Computed values

Task: estimate the SevenNet-0 (machine-learned potential) result for rock-salt ScN (Fm-3m) (+3% biaxial strain in the (001) plane) (remark: without LO-TO splitting).
Answer: highest phonon wavenumber at q = 0 (without LO–TO splitting) 263 1/cm
As measured, ScN (Fm-3m) has a highest zone-centre phonon of 340.7 cm⁻¹ (film, spectroscopic ellipsometry).

Q: What does BLYP give for monoclinic TiGeSi (C2/c, no. 15)?
A: The calculated energy gap is 0.00 eV.

Task: estimate the LDA result for rhombohedral Cd₃Zn₂S₃Se₂ (R3m, no. 160) (-1.5% uniaxial strain parallel to [11̄00]).
Answer: hole conductivity effective mass (directional harmonic mean) 0.249 m₀

Q: What does PET-MAD-S 1.6 (machine-learned potential) give for monoclinic Ga₅ScN₆ (Cm, no. 8)?
A: The atomic volume is 11.9 Å³ per atom.

Q: What does PBEsol give for γ-Nb₄N₃ (shear strain of +3.6% between the [110] and [001] directions)?
A: The density of states N(E) averaged over approximately E_F ± 0.2 eV is 0.400 states/eV per atom.

Task: estimate the PBE result for defect chalcopyrite ZnGa₂Se₄ (I4̄, no. 82) (under biaxial strain of +3% in the (001) plane, other dimensions fixed).
Answer: lowest zone-center optical phonon frequency (negative if imaginary) 77.24 1/cm

Task: estimate the Stillinger-Weber (force field) result for trigonal CdZn₅S₄Se₂ (P3m1, no. 156).
Answer: elastic stiffness c44 30.86 GPa, Voigt-Reuss-Hill Poisson ratio ν_VRH 0.317, longitudinal wave velocity of the polycrystalline aggregate 5.198 km s⁻¹, shear sound speed (polycrystalline) 2.693 km s⁻¹ and Debye temperature from elastic constants 322.2 K

Q: What does PBE give for tetragonal MgTi₂Co₂ (P4/mbm, no. 127)?
A: The E_f is -0.25 eV per atom.